- tetragonal RbF2 [I4/mmm]: PBE0 calculated direct gap Eg^dir 4.83 eV, volumetric mass density 3.04 g/cm^3, energy above the lowest-energy combination of other phases 57 meV/atom
- tetragonal SrCsTeCl [P4/nmm]: r2SCAN, of the electrons alone, at long wavelengths RI 1.939, birefringence δ 0.106
- monoclinic CoCs2O3 [C2/m]: r2SCAN+rVV10 volumetric mass density 4.87 g/cm^3, energy above the lowest-energy combination of other phases 35 meV/atom, cohesive energy of the solid 4.00 eV/atom
- Ca3La3Cr2N7 [R3]: DFT (r2SCAN) average volume per atom 15.5 Å³/atom
- tetragonal FeCoCsF7 [P4/n]: r2SCAN+rVV10 volumetric mass density 4.23 g/cm^3, energy above the lowest-energy combination of other phases 8 meV/atom, cohesive energy of the solid 4.28 eV/atom
- rock-salt MnO [Fm-3m]: r2SCAN+U volumetric mass density 5.38 g/cm^3, energy above the lowest-energy combination of other phases -60 meV/atom [measured: density = 5.37 g/cm³ (manganosite, cubic)]
- normal spinel TiMg2O4: hybrid DFT (HSE06) calculated direct gap Eg^dir 6.30 eV
- EuVO4 [I41/amd]: DFT (r2SCAN) ΔHf -2.98 eV/atom
- trigonal NaK2Cs3Sb2 [P3m1]: DFT-PBE net magnetic moment μ 0.00 μB/atom
- layered antiperovskite Li7O2Br3: DD-r2SCANH with spin-orbit coupling smallest vertical gap relative to the band gap Eg, both from DD-r2SCANH 0.20 eV
- Mg3Cd5B4 [P-6m2]: DFT (r2SCAN) volumetric mass density 6.16 g/cm^3, energy above the lowest-energy combination of other phases 18 meV/atom, cohesive energy of the solid 3.03 eV/atom, D(EF) 0.22 per eV per atom
- antifluorite Ca2Si: r2SCAN+rVV10 volumetric mass density 1.98 g/cm^3, energy above the lowest-energy combination of other phases 10 meV/atom, cohesive energy of the solid 3.63 eV/atom [measured: Ca2Si (PbCl2 type, Pnma): density = 2.17 g/cm³]
- LuCo3B2 [P6/mmm]: DFT (r2SCAN) net magnetic moment μ 0.05 μB/atom
- tetragonal Mn3Na2CsAs3 [P4/nmm]: DFT (r2SCAN) calculated direct gap Eg^dir 1.29 eV
- cubic MnSrO3, double counting: following, kelvin: 600: PBEsol+DMFT at 600 K, paramagnetic DMFT band gap in the paramagnetic phase 1.5 eV, largest long-time local moment (z component, paramagnetic DMFT) 2.9 μB, max. local √⟨m_z²⟩ (DMFT) 3.12 μB [measured: MnSrO3 (4H hexagonal perovskite, P63/mmc): band gap = 2.5 eV (film, UV-Vis transmission)]
- GdMgAgZn [F-43m]: DFT-PBE volumetric mass density 6.93 g/cm^3, energy above the lowest-energy combination of other phases 1 meV/atom, cohesive energy of the solid 2.52 eV/atom, D(EF) 0.53 per eV per atom
- tetragonal AlAuCu2 [P4/nmm]: PBEsol, harmonic lowest Γ-point optical phonon frequency (PBEsol, negative if imaginary) -46 cm^-1, GGA-PBEsol frequency of the top Gamma-point phonon excluding the LO shift 298 cm^-1, PBEsol frequency of the softest cell-doubling mode (negative values denote imaginary modes) -27 cm^-1, PBEsol minimum phonon frequency ω_min (negative if imaginary, otherwise set to 0) -46 cm^-1, highest phonon frequency calculated with PBEsol 298 cm^-1
- tetragonal KBrF4 [I4/mcm]: PBE0 average volume per atom 18.3 Å³/atom [measured: volume = 17.61 Å³/atom (diffraction)]
- triclinic Y2LiTeBr5 [P1]: rev-vdW-DF2 net magnetic moment μ 0.00 μB/atom
- TlScO2 [R-3m], no spin: r2SCAN+rVV10 ΔHf -2.61 eV/atom
- tetragonal BiOBr [P4/nmm]: r2SCAN+D4 net magnetic moment μ 0.00 μB/atom
- Na2CdO2 [C2]: DFT (r2SCAN) ΔHf -1.31 eV/atom
- cubic TiLi4O4 [P-43m]: r2SCANh average volume per atom 9.4 Å³/atom
- tetragonal Mn2CdLiSe4 [I-4]: DFT-PBE ΔHf -0.58 eV/atom
- ZnAl2S4 [I-4]: DFT-PBE net magnetic moment μ 0.00 μB/atom
- monoclinic Sc2Co3F15 [C2/m]: DFT-PBEsol ΔHf -2.59 eV/atom
- trigonal FeMg2BaH8 [P-3m1]: DFT (r2SCAN) incompressibility 56 GPa
- CuIrTe2 [P3m1]: r2SCAN+D4 (remark: the crystal is unstable) −ΔE_rxn for O2 uptake 5.13 eV per molecule
- tetragonal ZnLuAsO [P4/nmm]: hybrid DFT (HSE06) average volume per atom 16.8 Å³/atom
- cubic Fe11Si5 [Pm-3m]: DFT (r2SCAN) volumetric mass density 7.39 g/cm^3, cohesive energy of the solid 4.83 eV/atom, D(EF) 0.53 per eV per atom
- TaNi3 [P4/mmm]: DFT (r2SCAN) ΔHf -0.32 eV/atom
- CuZnPS4 [I-4]: DFT-PBE volumetric mass density 3.51 g/cm^3, energy above the lowest-energy combination of other phases 15 meV/atom, cohesive energy of the solid 3.29 eV/atom